{"formula": "trigonal Au1 Cu1 Ge2", "sg": "P-3m1", "xc": "PET-MAD-S 1.6 (machine-learned potential)", "arithmetic mean of the Voigt and Reuss shear moduli [GPa]": 31.37, "VRH-averaged elastic modulus E [GPa]": 85.44, "elastic modulus C11 [GPa]": 134.0, "elastic modulus C12 [GPa]": 92.06, "elastic modulus C13 [GPa]": 66.93, "elastic modulus C33 [GPa]": 214.8}
{"formula": "AlB2-type niobium diboride", "sg": "P6/mmm", "observed": "Young's modulus = 630 GPa", "xc": "PET-OMat-S (machine-learned potential)", "arithmetic mean of the Voigt and Reuss shear moduli [GPa]": 203.0, "VRH-averaged elastic modulus E [GPa]": 484.3, "elastic modulus C11 [GPa]": 563.9, "elastic modulus C12 [GPa]": 87.63, "elastic modulus C13 [GPa]": 165.8, "elastic modulus C33 [GPa]": 407.5}
{"formula": "rock salt lanthanum phosphide", "xc": "DFT (PBE)", "arithmetic mean of the Voigt and Reuss shear moduli [GPa]": 45.20, "VRH-averaged elastic modulus E [GPa]": 112.1, "elastic modulus C11 [GPa]": 161.9, "elastic modulus C12 [GPa]": 26.97, "elastic modulus C44 [GPa]": 34.39, "Poisson's ratio (Voigt–Reuss–Hill average)": 0.240}
{"formula": "cubic Ag4 As3 Mg4 Sb1", "sg": "P-43m", "xc": "PET-OMAD-S (machine-learned potential)", "arithmetic mean of the Voigt and Reuss shear moduli [GPa]": 7.27, "VRH-averaged elastic modulus E [GPa]": 21.06, "highest Γ-point phonon frequency of the simulation cell [cm⁻¹]": 225.9, "Poisson's ratio (Voigt–Reuss–Hill average)": 0.449, "polycrystalline longitudinal elastic wave velocity vl [km/s]": 3.663, "transverse sound velocity vt of the polycrystalline aggregate [km/s]": 1.111}
{"formula": "cubic Na8 O1 S3", "sg": "Pm-3m", "xc": "DFT (PBE)", "arithmetic mean of the Voigt and Reuss shear moduli [GPa]": 16.34, "VRH-averaged elastic modulus E [GPa]": 41.53, "highest Γ-point phonon frequency of the simulation cell [cm⁻¹]": 263.5, "mixing enthalpy with respect to Fm-3m Na2O and Fm-3m Na2S [meV/atom]": 44.95, "Poisson's ratio (Voigt–Reuss–Hill average)": 0.271, "polycrystalline longitudinal elastic wave velocity vl [km/s]": 5.197}
{"formula": "rhombohedral Al1 B1 N2", "sg": "R3m", "case": "-2% biaxial strain in the (11-20) plane", "xc": "DFT (PBEsol)", "arithmetic mean of the Voigt and Reuss shear moduli [GPa]": 140.3, "VRH-averaged elastic modulus E [GPa]": 360.3, "strain-induced change in total energy [meV/atom]": 12.28, "half-trace of the in-plane stress tensor (compression negative) [GPa]": -12.21, "Poisson's ratio (Voigt–Reuss–Hill average)": 0.284}
{"formula": "PbFCl-type PbFI", "xc": "PET-OMAD-S (machine-learned potential)", "arithmetic mean of the Voigt and Reuss shear moduli [GPa]": 8.21, "VRH-averaged elastic modulus E [GPa]": 20.73, "elastic modulus C11 [GPa]": 49.69, "elastic modulus C12 [GPa]": 14.32, "elastic modulus C13 [GPa]": 6.08, "elastic modulus C33 [GPa]": 11.86}
{"formula": "rhombohedral Se2 Tl1 Y1", "sg": "R-3m", "xc": "PET-OMAD-S (machine-learned potential)", "arithmetic mean of the Voigt and Reuss shear moduli [GPa]": 23.23, "VRH-averaged elastic modulus E [GPa]": 58.93, "elastic modulus C11 [GPa]": 74.22, "elastic modulus C12 [GPa]": 22.73, "elastic modulus C13 [GPa]": 28.91, "elastic modulus C33 [GPa]": 71.95}
{"formula": "B1 potassium fluoride", "observed": "shear modulus = 16.7 GPa (rock salt, 295 K, Hill average of single-crystal constants, ultrasonic pulse), Young's modulus = 41 GPa, C11 = 65.6 GPa (NaCl structure, single crystal, 298 K, adiabatic, ultrasonic), C12 = 14.6 GPa (NaCl structure, single crystal, 298 K, adiabatic, ultrasonic), C44 = 12.5 GPa (cubic, single crystal, 298 K)", "xc": "DFT (PBEsol)", "arithmetic mean of the Voigt and Reuss shear moduli [GPa]": 18.41, "VRH-averaged elastic modulus E [GPa]": 46.84, "elastic modulus C11 [GPa]": 72.69, "elastic modulus C12 [GPa]": 15.09, "elastic modulus C44 [GPa]": 13.53, "highest Γ-point phonon frequency of the simulation cell [cm⁻¹]": 203.9}
{"formula": "D022 TiAl3", "sg": "I4/mmm", "observed": "shear modulus = 93 GPa (tI8, polycrystal, average of single-crystal constants), Young's modulus = 217 GPa, C11 = 217.7 GPa (tetragonal, single crystal), C12 = 57.7 GPa (tetragonal, single crystal), C13 = 45.5 GPa (tetragonal, single crystal), C33 = 217.5 GPa (tetragonal, single crystal)", "xc": "PET-OMat-S (machine-learned potential)", "arithmetic mean of the Voigt and Reuss shear moduli [GPa]": 81.09, "VRH-averaged elastic modulus E [GPa]": 191.6, "elastic modulus C11 [GPa]": 181.2, "elastic modulus C12 [GPa]": 79.48, "elastic modulus C13 [GPa]": 41.85, "elastic modulus C33 [GPa]": 213.7}
{"formula": "hexagonal N3 Ta1 W2", "sg": "P-6m2", "xc": "PET-MAD-S 1.6 (machine-learned potential)", "arithmetic mean of the Voigt and Reuss shear moduli [GPa]": 123.5, "VRH-averaged elastic modulus E [GPa]": 326.3, "elastic modulus C11 [GPa]": 496.6, "elastic modulus C12 [GPa]": 184.1, "elastic modulus C13 [GPa]": 201.7, "elastic modulus C33 [GPa]": 583.5}
{"formula": "orthorhombic ordered Ge0.25Si0.75", "sg": "Fmm2", "case": "+2% uniaxial strain along [100]", "xc": "DFT (PBEsol)", "arithmetic mean of the Voigt and Reuss shear moduli [GPa]": 39.86, "VRH-averaged elastic modulus E [GPa]": 101.6, "strain-induced change in total energy [meV/atom]": 4.029, "uniaxial tensile stress (negative in compression) [GPa]": 2.862, "Poisson's ratio (Voigt–Reuss–Hill average)": 0.274, "polycrystalline longitudinal elastic wave velocity vl [km/s]": 6.580}
{"formula": "layered hexagonal scandium nitride", "xc": "DFT (PBEsol)", "arithmetic mean of the Voigt and Reuss shear moduli [GPa]": 70.67, "VRH-averaged elastic modulus E [GPa]": 186.4, "highest Γ-point phonon frequency of the simulation cell [cm⁻¹]": 624.6, "Poisson's ratio (Voigt–Reuss–Hill average)": 0.319}
{"formula": "tetragonal B3 N2 P1", "sg": "I-4m2", "case": "-1% biaxial strain in the (100) plane", "xc": "DFT (PBEsol)", "arithmetic mean of the Voigt and Reuss shear moduli [GPa]": 260.7, "VRH-averaged elastic modulus E [GPa]": 602.5, "strain-induced change in total energy [meV/atom]": 3.438, "half-trace of the in-plane stress tensor (compression negative) [GPa]": -7.288, "Poisson's ratio (Voigt–Reuss–Hill average)": 0.156}
{"formula": "niningerite (magnesium sulfide)", "xc": "PET-OMAD-S (machine-learned potential)", "arithmetic mean of the Voigt and Reuss shear moduli [GPa]": 54.17, "VRH-averaged elastic modulus E [GPa]": 129.7, "elastic modulus C11 [GPa]": 144.8, "elastic modulus C12 [GPa]": 34.61, "elastic modulus C44 [GPa]": 53.58, "Poisson's ratio (Voigt–Reuss–Hill average)": 0.197}
{"formula": "rhombohedral Al2 Ga1 N4 Sc1", "sg": "R-3m", "xc": "DFT (PBEsol)", "arithmetic mean of the Voigt and Reuss shear moduli [GPa]": 168.6, "VRH-averaged elastic modulus E [GPa]": 409.3, "elastic modulus C11 [GPa]": 500.6, "elastic modulus C12 [GPa]": 126.8, "elastic modulus C13 [GPa]": 86.04}
{"formula": "cubic Laves phase LaRh2", "case": "on the lattice of LaPt2", "xc": "PET-MAD-S 1.6 (machine-learned potential)", "arithmetic mean of the Voigt and Reuss shear moduli [GPa]": 35.48, "VRH-averaged elastic modulus E [GPa]": 95.35, "elastic modulus C11 [GPa]": 132.4, "elastic modulus C12 [GPa]": 86.43, "elastic modulus C44 [GPa]": 47.49, "Poisson's ratio (Voigt–Reuss–Hill average)": 0.344}
{"formula": "rock salt calcium telluride", "xc": "rev-vdW-DF2", "arithmetic mean of the Voigt and Reuss shear moduli [GPa]": 25.58, "VRH-averaged elastic modulus E [GPa]": 63.05, "elastic modulus C11 [GPa]": 91.56, "elastic modulus C12 [GPa]": 13.08, "elastic modulus C44 [GPa]": 19.09}
{"formula": "PtBiSe", "sg": "P213", "xc": "PET-OMAD-S (machine-learned potential)", "arithmetic mean of the Voigt and Reuss shear moduli [GPa]": 35.06, "VRH-averaged elastic modulus E [GPa]": 94.22, "elastic modulus C11 [GPa]": 154.1, "elastic modulus C12 [GPa]": 73.64, "elastic modulus C44 [GPa]": 31.99, "Poisson's ratio (Voigt–Reuss–Hill average)": 0.344}
{"formula": "LaSn2Pb", "sg": "P4/mmm", "xc": "DFT-LDA", "arithmetic mean of the Voigt and Reuss shear moduli [GPa]": 31.25, "VRH-averaged elastic modulus E [GPa]": 80.89, "highest Γ-point phonon frequency of the simulation cell [cm⁻¹]": 144.1, "mixing enthalpy with respect to Pm-3m LaPb3 and Pm-3m LaSn3 [meV/atom]": 6.288, "Poisson's ratio (Voigt–Reuss–Hill average)": 0.294, "polycrystalline longitudinal elastic wave velocity vl [km/s]": 3.432}
{"formula": "wurtzite mercury telluride", "case": "on the lattice of CdTe", "observed": "unstrained HgTe (F-43m): shear modulus = 14.7 GPa, Young's modulus = 39.4 GPa (290 K, Hill average from single-crystal stiffnesses)", "xc": "DFT (PBEsol)", "arithmetic mean of the Voigt and Reuss shear moduli [GPa]": 13.41, "VRH-averaged elastic modulus E [GPa]": 36.53, "elastic modulus C11 [GPa]": 62.95, "elastic modulus C12 [GPa]": 38.57, "elastic modulus C13 [GPa]": 29.72, "elastic modulus C33 [GPa]": 75.01}
{"formula": "cubic Al1 Be1 Ni2", "sg": "Fm-3m", "xc": "PET-OMAD-S (machine-learned potential)", "arithmetic mean of the Voigt and Reuss shear moduli [GPa]": 39.40, "VRH-averaged elastic modulus E [GPa]": 109.7, "highest Γ-point phonon frequency of the simulation cell [cm⁻¹]": 401.4, "mixing enthalpy with respect to Pm-3m BeNi and Pm-3m AlNi [meV/atom]": 45.78, "Poisson's ratio (Voigt–Reuss–Hill average)": 0.392}
{"formula": "SrZn2As2", "sg": "P-3m1", "xc": "DFT (PBEsol)", "arithmetic mean of the Voigt and Reuss shear moduli [GPa]": 30.74, "VRH-averaged elastic modulus E [GPa]": 79.00, "elastic modulus C11 [GPa]": 121.8, "elastic modulus C12 [GPa]": 34.12, "elastic modulus C13 [GPa]": 33.07}
{"formula": "tetragonal ordered Mg0.5Zn0.5Te", "sg": "P-4m2", "case": "-3% biaxial strain in the (001) plane", "xc": "DFT (PBEsol)", "arithmetic mean of the Voigt and Reuss shear moduli [GPa]": 15.06, "VRH-averaged elastic modulus E [GPa]": 40.91, "elastic modulus C11 [GPa]": 77.16, "elastic modulus C12 [GPa]": 24.66, "elastic modulus C13 [GPa]": 39.47}
{"formula": "trigonal Ga1 N2 Y1", "sg": "P3m1", "xc": "DFT (PBEsol)", "arithmetic mean of the Voigt and Reuss shear moduli [GPa]": 37.22, "VRH-averaged elastic modulus E [GPa]": 101.8, "elastic modulus C11 [GPa]": 186.6, "elastic modulus C12 [GPa]": 90.59, "elastic modulus C13 [GPa]": 105.8}
{"formula": "tetragonal ordered Zn0.5Cd0.5Te", "sg": "P-4m2", "xc": "DFT (PBEsol)", "arithmetic mean of the Voigt and Reuss shear moduli [GPa]": 18.04, "VRH-averaged elastic modulus E [GPa]": 47.89, "highest Γ-point phonon frequency of the simulation cell [cm⁻¹]": 174.4, "mixing enthalpy with respect to F-43m CdTe and F-43m ZnTe [meV/atom]": 10.81, "Poisson's ratio (Voigt–Reuss–Hill average)": 0.327, "polycrystalline longitudinal elastic wave velocity vl [km/s]": 3.483}
{"formula": "fcc Ir", "sg": "Fm-3m", "observed": "shear modulus = 210 GPa (fcc, 293 K), Young's modulus = 517 GPa, C11 = 580 GPa (single crystal, 300 K), C12 = 242 GPa (fcc, 298 K), C44 = 270 GPa (0 K)", "xc": "PET-OMAD-S (machine-learned potential)", "arithmetic mean of the Voigt and Reuss shear moduli [GPa]": 260.1, "VRH-averaged elastic modulus E [GPa]": 637.1, "elastic modulus C11 [GPa]": 675.4, "elastic modulus C12 [GPa]": 240.9, "elastic modulus C44 [GPa]": 293.4, "highest Γ-point phonon frequency of the simulation cell [cm⁻¹]": 186.3}
{"formula": "tetragonal Al2 Ru1", "sg": "I4/mmm", "xc": "PET-OMAD-S (machine-learned potential)", "arithmetic mean of the Voigt and Reuss shear moduli [GPa]": 108.9, "VRH-averaged elastic modulus E [GPa]": 268.3, "highest Γ-point phonon frequency of the simulation cell [cm⁻¹]": 430.2, "Poisson's ratio (Voigt–Reuss–Hill average)": 0.232, "polycrystalline longitudinal elastic wave velocity vl [km/s]": 7.046, "transverse sound velocity vt of the polycrystalline aggregate [km/s]": 4.164}
{"formula": "trigonal Al1 As1 N1 V1", "sg": "P3m1", "xc": "MACE-MPA-0 (machine-learned potential)", "remark": "doubtful: it relaxed to a cell whose proportions differ from the given one's by over 8%", "arithmetic mean of the Voigt and Reuss shear moduli [GPa]": 33.10, "VRH-averaged elastic modulus E [GPa]": 89.81, "elastic modulus C11 [GPa]": 139.6, "elastic modulus C12 [GPa]": 99.87, "elastic modulus C13 [GPa]": 67.45, "elastic modulus C33 [GPa]": 191.6}
{"formula": "tetragonal Cu2 Mo1 Ru1", "sg": "P4/mmm", "xc": "PET-MAD-S 1.6 (machine-learned potential)", "arithmetic mean of the Voigt and Reuss shear moduli [GPa]": 39.70, "VRH-averaged elastic modulus E [GPa]": 111.3, "elastic modulus C11 [GPa]": 274.9, "elastic modulus C12 [GPa]": 205.8, "elastic modulus C13 [GPa]": 147.3, "elastic modulus C33 [GPa]": 199.7}
{"formula": "cooperite (platinum(II) sulfide)", "case": "at 5 GPa", "xc": "DFT (PBEsol)", "arithmetic mean of the Voigt and Reuss shear moduli [GPa]": 30.15, "VRH-averaged elastic modulus E [GPa]": 85.47, "elastic modulus C11 [GPa]": 233.4, "elastic modulus C12 [GPa]": 83.93, "elastic modulus C13 [GPa]": 168.7}
{"formula": "hcp yttrium", "sg": "P63/mmc", "case": "at 1 GPa", "observed": "Y (P63/mmc) at ambient pressure: Young's modulus = 66 GPa, C12 = 28.5 GPa (single crystal, 300 K), C13 = 20 GPa, C33 = 76.9 GPa (295 K, measured values compiled by Hearmon); Y (hcp, P63/mmc) at ambient pressure: C11 = 77.9 GPa (single crystal, 300 K); Y (α, P63/mmc) at ambient pressure: shear modulus = 25.5 GPa", "xc": "PET-OMAD-S (machine-learned potential)", "arithmetic mean of the Voigt and Reuss shear moduli [GPa]": 21.66, "VRH-averaged elastic modulus E [GPa]": 54.69, "elastic modulus C11 [GPa]": 66.48, "elastic modulus C12 [GPa]": 21.49, "elastic modulus C13 [GPa]": 25.51, "elastic modulus C33 [GPa]": 67.79}